chalcopyrite CdGeP2 (I-42d) by hybrid DFT (HSE06) → cell length a 5.762 Å, c lattice constant 10.84 Å, density 4.559 g cm⁻³, average distance from each atom to its closest neighbor 2.394 Å, minimum first-shell distance around Cd 2.567 Å, longest Cd bond length in the first coordination shell 2.567 Å; vs observed: a = 5.741, c = 10.775 Å (chalcopyrite, 298 K), density = 4.618 g/cm³ (chalcopyrite, X-ray)
ordered ZrS0.5Se0.5Te (P3m1) by r²SCAN+D3(BJ) → cell length a 3.854 Å, c lattice constant 12.83 Å, density 5.519 g cm⁻³, average distance from each atom to its closest neighbor 2.717 Å, minimum first-shell distance around Te 2.906 Å, longest Te bond length in the first coordination shell 2.916 Å
K2S (Fm-3m), +2% uniaxial strain along [111] by DFT (PBEsol) → cell length a 7.364 Å, density 1.835 g cm⁻³, average distance from each atom to its closest neighbor 3.176 Å, minimum first-shell distance around S 3.176 Å, longest S bond length in the first coordination shell 3.227 Å, average transverse strain -0.597 %; vs observed: unstrained K2S (Fm-3m): density = 1.74 g/cm³; unstrained K2S (cubic, Fm-3m): a = 7.406 Å
Pb3Sn2S3Se2 (R3m) by hybrid DFT (HSE06) → cell length a 4.235 Å, c lattice constant 51.86 Å, density 6.886 g cm⁻³, average distance from each atom to its closest neighbor 2.965 Å
ordered InP0.8Sb0.2 (I-4m2) by DFT (r2SCAN) → cell length a 4.271 Å, c lattice constant 30.12 Å, density 4.954 g cm⁻³, average distance from each atom to its closest neighbor 2.596 Å
ZrTiNbAu (Cmm2) by DFT (r2SCAN) → cell length a 4.750 Å, cell length b 4.748 Å, c lattice constant 6.567 Å, density 9.620 g cm⁻³, average distance from each atom to its closest neighbor 2.848 Å, average distance d_avg from Zr to the 14 nearest atoms 3.109 Å
ordered Sn0.3Si0.7 (I-4m2), +3% uniaxial strain along [110] by DFT (r2SCAN) → cell length a 4.104 Å, c lattice constant 28.92 Å, density 3.771 g cm⁻³, average distance from each atom to its closest neighbor 2.483 Å, minimum first-shell distance around Sn 2.571 Å, longest Sn bond length in the first coordination shell 2.746 Å
Hf3Te2 (I4/mmm) by r²SCAN+D3(BJ) → cell length a 3.682 Å, c lattice constant 18.21 Å, density 10.64 g cm⁻³, average distance from each atom to its closest neighbor 2.937 Å, minimum first-shell distance around Hf 2.917 Å, longest Hf bond length in the first coordination shell 3.682 Å; vs observed: a = 3.684, c = 17.901 Å (cell quoted from ICSD entry 75936)
NbV3Ni8 (Immm), +1% biaxial strain in the (001) plane by DFT (r2SCAN) → cell length a 4.326 Å, cell length b 7.738 Å, c lattice constant 8.522 Å, density 8.327 g cm⁻³, average distance from each atom to its closest neighbor 2.443 Å, minimum first-shell distance around Nb 2.512 Å
2H beta-GaSe, +1.5% uniaxial strain along [1-100] by r²SCAN+D3(BJ) → cell length a 3.793 Å, c lattice constant 16.07 Å, density 4.981 g cm⁻³, average distance from each atom to its closest neighbor 2.445 Å, minimum first-shell distance around Se 2.458 Å, longest Se bond length in the first coordination shell 2.470 Å; vs observed: unstrained GaSe (P63/mmc): a = 3.742, c = 15.919 Å (diffraction); unstrained GaSe (hexagonal, P63/mmc): density = 5.03 g/cm³
CsLiMgO2 (C2/m) by hybrid DFT (HSE06) → cell length a 10.91 Å, cell length b 3.478 Å, c lattice constant 8.910 Å, density 4.231 g cm⁻³, average distance from each atom to its closest neighbor 2.187 Å, lattice angle β of the conventional cell 114.4 degrees
GeSi5 (P3m1) by DFT (r2SCAN) → cell length a 3.873 Å, c lattice constant 9.485 Å, density 2.871 g cm⁻³, average distance from each atom to its closest neighbor 2.362 Å